{"compound": "orthorhombic O8Sn5", "space_group": "Pca2_1", "method": "hybrid DFT (HSE06)", "calculated smallest direct gap [eV]": 0.78}
{"compound": "rhombohedral As2LiSn2", "space_group": "R-3m", "method": "r2SCAN+rVV10", "bulk modulus B0 [GPa]": 42}
{"compound": "CuNiVO4", "space_group": "Cmcm", "method": "r2SCAN+rVV10", "mass per unit volume [g/cm3]": 5.36, "energy above the convex hull of competing phases [meV per atom]": 23, "E_coh per atom [eV atom⁻¹]": 5.39}
{"compound": "monoclinic InLa3O6", "space_group": "P2_1/c", "method": "DFT (r2SCAN)", "bulk modulus B0 [GPa]": 136}
{"compound": "orthorhombic Cd3I3Sb", "space_group": "Cmc2_1", "method": "hybrid DFT (HSE06)", "calculated smallest direct gap [eV]": 1.98}
{"compound": "monoclinic Br2Cl6HfI4Mo6S14", "space_group": "C2/m", "method": "r2SCAN+rVV10", "mass per unit volume [g/cm3]": 3.96, "energy above the convex hull of competing phases [meV per atom]": 22, "E_coh per atom [eV atom⁻¹]": 4.01}
{"compound": "ScAl3N4", "space_group": "Amm2", "method": "DFT (r2SCAN)", "mass per unit volume [g/cm3]": 3.31, "energy above the convex hull of competing phases [meV per atom]": 201, "E_coh per atom [eV atom⁻¹]": 5.82}
{"compound": "rhombohedral indium(I) selenide", "space_group": "R-3m", "method": "r2SCAN+rVV10", "average volume per atom [Å3/atom]": 26.6}
{"compound": "Mg4CdIn2Ga4O8(PO4)4", "space_group": "C2/m", "method": "r2SCAN+rVV10", "average volume per atom [Å3/atom]": 10.8}
{"compound": "cubic Cd2Cr3IrS8(100) surface", "space_group": "P4_332", "method": "DFT (r2SCAN)", "ionization potential (IP) [eV]": 5.16}
{"compound": "RbKHfO2(O2)", "space_group": "P-1", "system": "no spin", "method": "DFT (r2SCAN)", "mass per unit volume [g/cm3]": 5.04, "E_coh per atom [eV atom⁻¹]": 5.09}
{"compound": "Sc6Al4B9", "space_group": "P3m1", "method": "DFT (r2SCAN)", "magnetization M [μB/atom]": 0.00}
{"compound": "TaBe", "space_group": "Cmcm", "system": "(010) surface", "method": "DFT (r2SCAN)", "specific surface energy [J m⁻²]": 2.84}
{"compound": "hexagonal Al12Ru4Sc3(10-10) surface", "space_group": "P6_3/mmc", "method": "RPBE", "N adsorption energy (RPBE) [eV]": -1.19}
{"compound": "ZrAsSe", "space_group": "Immm", "method": "DFT (r2SCAN)", "formation energy [eV atom⁻¹]": -1.28}
{"compound": "rhombohedral Co10Ni3Si30", "space_group": "R-3m", "method": "DFT (r2SCAN)", "energy above the convex hull of competing phases [meV per atom]": 26, "Fermi-level density of states [per eV per atom]": 0.23}
{"compound": "cubic HfMgPtZn", "space_group": "F-43m", "method": "DFT (r2SCAN)", "magnetization M [μB/atom]": 0.00}
{"compound": "Lu2Si2O7", "space_group": "P41212", "system": "F on O's site", "method": "r2SCAN, against HSE06's band edges", "EC − ED [eV]": 1.63, "acceptor ionization energy [eV]": 5.40, "F defect level depth (deepest level) [eV]": 1.63}
{"compound": "Li4O(OH)2", "space_group": "I4/mmm", "method": "G0W0@r2SCAN", "bandgap calculated with G0W0 [eV]": 7.48}
{"compound": "monoclinic Cu2Ga2SeTe3", "space_group": "C2", "method": "r2SCAN+rVV10", "formation energy [eV atom⁻¹]": -0.37}
{"compound": "orthorhombic CdSSeZn", "space_group": "Pna2_1", "method": "r2SCAN+rVV10", "calculated band-gap energy [eV]": 1.74, "experiment": "Cd0.5Zn0.5S0.5Se0.5 (wurtzite, P63mc): band gap = 2.45 eV (film, 300 K, optical transmission)"}
{"compound": "Nb5C6", "space_group": "Cmmm", "method": "DFT (r2SCAN)", "formation energy [eV atom⁻¹]": -0.20}
{"compound": "tetragonal Co3Ti2Zr", "space_group": "P4/mmm", "method": "DFT (r2SCAN)", "magnetization M [μB/atom]": 0.47}
{"compound": "orthorhombic AgBr3Cs2", "space_group": "Pnma", "method": "r2SCAN+rVV10", "magnetization M [μB/atom]": 0.00}
{"compound": "monoclinic antimony pentafluoride", "space_group": "C2/c", "method": "r2SCAN+rVV10", "magnetization M [μB/atom]": 0.00}
{"compound": "Tl2CuVSe4", "space_group": "Fddd", "system": "(001) surface", "method": "r2SCAN+rVV10", "ionization potential (IP) [eV]": 5.32}
{"compound": "monoclinic Cu5Nb4O12(110) surface", "space_group": "C2/m", "method": "DFT (r2SCAN)", "ionization potential (IP) [eV]": 4.05}
{"compound": "BiFeO3", "space_group": "R-3", "system": "(0001) surface", "method": "r2SCAN+U+rVV10", "ionization potential (IP) [eV]": 4.40}
{"compound": "tetragonal LiMg7ScZn", "space_group": "P4/nmm", "method": "DFT (r2SCAN)", "formation energy [eV atom⁻¹]": -0.04}
{"compound": "tetragonal CaPbS2", "space_group": "P4/mmm", "method": "r2SCAN+rVV10", "calculated smallest direct gap [eV]": 0.89}
{"compound": "orthorhombic Co2Rh(010) surface", "space_group": "Cmcm", "method": "DFT (r2SCAN)", "work function [eV]": 4.76}
{"compound": "Co3NiAs12", "space_group": "R-3", "method": "DFT (r2SCAN)", "bulk modulus B0 [GPa]": 118}